Calculated properties

Experimentally, CdSnP2 (I-42d) has a band gap of 1.23 eV (77 K, direct, A transition, photoluminescence). When chalcopyrite CdSnP$_{2}$ is calculated with DFT-PBEsol, the computed band gap is 0.36 eV.
When Au2Sn3Pb (Pn-3m) is calculated with HISS, the computed band gap is 0.00 eV.
When Sr2SnS3 (Immm) is calculated with DFT-HSE06, the computed band gap is 2.11 eV.
We ran vdW-DF2 on trigonal H$_{8}$TiN$_{2}$F$_{6}$ (P$\bar{3}$m1) and found that its computed band gap is 4.54 eV.
When AgHg2InSe2S2 (P1) is calculated with DFT-HSE06, the computed band gap is 0.67 eV.
Measurements on unstrained Fe (phase not stated) find a band gap of 0 eV (a metal, no gap). We ran PBEsol+SOC on cubic Fe (Fm$\bar{3}$m) (+1.5% uniaxial strain along [111]) and found that its computed band gap is 0.00 eV.
Measurements on unstrained TaSe2 (P63/mmc) find a band gap of 0 eV (a metal, no gap). We ran optB88-vdW on orthorhombic TaSe$_{2}$ (Fmm2) (+2% biaxial strain in the (010) plane) and found that its computed band gap is 0.00 eV.
Experimentally, unstrained La3NbO7 (phase not stated) has a band gap of 3.9 eV (powder). We ran DFT (LDA) on orthorhombic La$_{3}$NbO$_{7}$ (Pnma) (+2.4% biaxial strain in the (100) plane) and found that its computed band gap is 3.09 eV.
We ran DFT-HSE06 on trigonal Y$_{2}$ZrP$_{3}$ (P$\bar{3}$m1) and found that its computed band gap is 0.00 eV.
We ran DFT-HSE06 on monoclinic CrSbS$_{2}$ (C2/m) and found that its computed band gap is 0.00 eV.
When monoclinic In$_{2}$Al$_{4}$PSb$_{5}$ (Cm) (-3.6% biaxial strain in the (001) plane, other dimensions held) is calculated with DFT-HSE06, the computed band gap is 1.19 eV.
When orthorhombic Na$_{3}$PTe$_{4}$ (Pmn2$_{1}$) is calculated with DFT-HSE06, the computed band gap is 1.66 eV.